Computed values

Crystal & Space group & System & Functional & Remark & Result & measured \\
\hline
NbWRhAl & P4mm, tetragonal & - & HISS+SOC & - & computed band gap 0.0 eV & - \\
Y2LaInO & P4/mmm, tetragonal & - & PBEsol & - & formation energy from the elements -1.5 eV atom⁻¹ & - \\
Rh2Cu3 & I4/mmm, tetragonal & - & HSE06 & doubtful & formation energy from the elements 0.1 eV atom⁻¹ & - \\
tetragonal BaTiO3 & - & (110) plane strained biaxially by -2.4% & PET-OMat-S (machine-learned potential) & - & mean atomic volume 13 Å³ per atom & unstrained BaTiO3 (P4mm): volume = 12.81 Å³/atom (298 K, diffraction) \\
MgGeP2 & I-42d & +1.5% shear strain between [100] and [001] & PBEsol & without LO-TO splitting & highest-frequency Γ mode without LO–TO splitting 381 cm^-1 & - \\
MoZrTa2Si2 & Fmm2 & - & r2SCAN & - & ρ(300 K) 47 μΩ cm & - \\
SnGeSi & P-3m1, trigonal & (0001) plane strained biaxially by +4.5% & PBEsol & - & mean atomic volume 27 Å³ per atom & - \\
Y2ScAg3O6 & C2/m, monoclinic & - & PBEsol & - & computed band gap 2.4 eV & - \\